- Al5Ge (Cmmm), (131) surface: DFT (r2SCAN) work function 4.2 eV
- orthorhombic Ba1 Br1 I1 (Pnma), (102) surface: r²SCAN+rVV10 surface energy 0.4 J/m²
- orthorhombic F3 In1 (Cmcm), (100) surface: DFT (r2SCAN) surface energy 0.5 J/m²
- hexagonal As1 Sc2 Se1 (P6_3/mmc): DFT (r2SCAN) shear modulus 59 GPa, Young's modulus 145 GPa
- kagome-staircase Ni3V2O8, (130) surface: DFT (r2SCAN) surface energy 1.1 J/m²
- orthorhombic Nb1 O6 Ti1 Y1 (Pna2_1): r²SCAN+U bulk modulus 189 GPa
- cubic ordered Ga0.25Al0.75P (P-43m), substitutional Cu on the Ga site: the study of a defect (r²SCAN, against HSE06's band edges) defect's formation energy in mid-gap, under the growth that favours it 1.52 eV
- 2H-WS2, substitutional Fe on the W site: r²SCAN+rVV10, against HSE06's band edges defect's donor level, below the conduction-band bottom 1.37 eV, defect's acceptor level, above the valence-band top 0.56 eV, defect's deepest level, from the nearer band edge 0.56 eV
- CaMg3O4 (Cmmm): r²SCAN0 net magnetic moment 0.0 μB per atom
- hexagonal N1 Zr1 (P6_3/mmc): DFT (r2SCAN) density 7.23 g/cm³, cohesive energy 7.18 eV/atom, states at Fermi level 0.10 per eV per atom [lab value: N1 Zr1 (NaCl type, Fm-3m): cohesive energy 7.48 eV per atom; N1 Zr1 (fcc, Fm-3m): density 7.09 g/cm³]
- tetragonal In1 Pd2 Sm2 (P4/mbm): DFT (r2SCAN) bulk modulus 88 GPa
- perovskite CaTiO3 (Pnma), H interstitial: a hydrogen-like model (on r²SCAN's band mass) (remark: a hydrogen-like estimate) defect's donor level by DD-RSH-CAM, below the conduction-band bottom 0.00 eV, defect's deepest level by DD-RSH-CAM, from the nearer band edge 0.00 eV
- hexagonal ordered Hf0.75Zr0.25N (P6_3/mmc), (10-10) surface: DFT (PBEsol) surface energy 2.1 J/m²
- rock-salt ScS: r²SCAN+rVV10 net magnetic moment 0.0 μB per atom
- Cd2CoBr6 (P-31m): r²SCAN+rVV10 formation energy -0.9 eV per atom
- rhombohedral Ba2 O8 Sr1 V2 (R-3m): DFT (r2SCAN) net magnetic moment 0.0 μB per atom
- hexagonal B1 Ce1 Ir2 (P6_222), (11-22) surface: DFT (r2SCAN) surface energy 1.7 J/m²
- CaMg8Ni4 (I4/mmm), (110) surface: RPBE adsorption energy of H by RPBE -0.67 eV, adsorption energy of CO by RPBE -2.335 eV, adsorption energy of H less that of CO by RPBE 1.67 eV
- Cu2MgGeTe4 (I-42m): hybrid DFT (HSE06) complexity factor of the holes in HSE06 1.5, hole mass in HSE06, in the lightest direction 0.42 mₑ, hole mass in HSE06, in the heaviest direction 0.48 mₑ, least vertical distance from the holes' band to the next, near its edge, in HSE06 0.01 eV, assured complexity factor of the holes in HSE06 1.5, assured density-of-states mass of the holes in HSE06 0.60 mₑ
- orthorhombic C16 Ir1 W15 (Fmm2): DFT (r2SCAN) formation energy -0.1 eV per atom
- spinel MgSc2S4: DFT (r2SCAN) net magnetic moment 0.0 μB per atom
- monoclinic Cl3 Sc2 (C2/m): G0W0@r²SCAN calculated band gap by G0W0 1.28 eV
- trigonal Cs3 I9 P2 (P-3m1): G0W0@r²SCAN (with r²SCAN's spin-orbit coupling added) calculated least direct gap by G0W0 with spin-orbit coupling 1.83 eV, calculated excess of the least direct gap over the band gap by G0W0 with spin-orbit coupling 0.08 eV
- tetragonal O4 Sn2 Ti1 (P4_2/mbc): hybrid DFT (HSE06) calculated least direct gap 2.02 eV, calculated band gap with spin-orbit coupling 1.98 eV [lab value: band gap 1.5 eV (powder, surface photovoltage spectroscopy), optical gap 1.5 eV (roughly, the onset of the photovoltage, at an unstated temperature, by surface photovoltage spectroscopy, on a powder)]
- tetragonal Ag2 Mg1 Si1 Te4 (I-42m): DFT (r2SCAN) density 5.17 g/cm³, energy above competing phases 17 meV/atom, cohesive energy 2.98 eV/atom
- rhombohedral Na1 Sb1 Te2 (R-3m): DFT (r2SCAN) energy of the cheapest swap of two unlike atoms 0.25 eV
- rhombohedral Ni7 Th2 (R-3m): DFT (r2SCAN) (remark: the magnetic order is undecided) net magnetic moment 0.1 μB per atom
- tetragonal La1 Pd1 Sb2 (P4/nmm), (101) surface: r²SCAN+rVV10 work function 4.5 eV
- tetragonal Ir17 Mg36 Ru1 (P4/mmm): DFT (r2SCAN) shear modulus 54 GPa, Young's modulus 134 GPa
- tetragonal B2 Be1 Ir5 Sc2 (P4/mbm): DFT (r2SCAN) shear modulus 134 GPa, Young's modulus 341 GPa
- rhombohedral In4 O9 Ra3 (R-3m), (11-26) surface: DFT (r2SCAN) surface energy 1.0 J/m²
- monoclinic HfO2 (P2_1/c), temperature: 300: Boltzmann equation in the hybrid HSE06 mean lattice thermal conductivity at 300 K by the Boltzmann equation in HSE06 12.13 W/(m K), lattice thermal conductivity in its worst direction at 300 K by the Boltzmann equation in HSE06 10.32 W/(m K), ratio of the best direction's lattice thermal conductivity to the worst's at 300 K by the Boltzmann equation in HSE06 1.28, mean width of the phonons, as a share of their frequency, at 300 K by the Boltzmann equation in HSE06 1.40 %, share of the lattice thermal conductivity that is tunnelling between modes at 300 K by the Boltzmann equation in HSE06 3.00 % [lab value: thermal conductivity 1.14 W/(m K) (monoclinic)]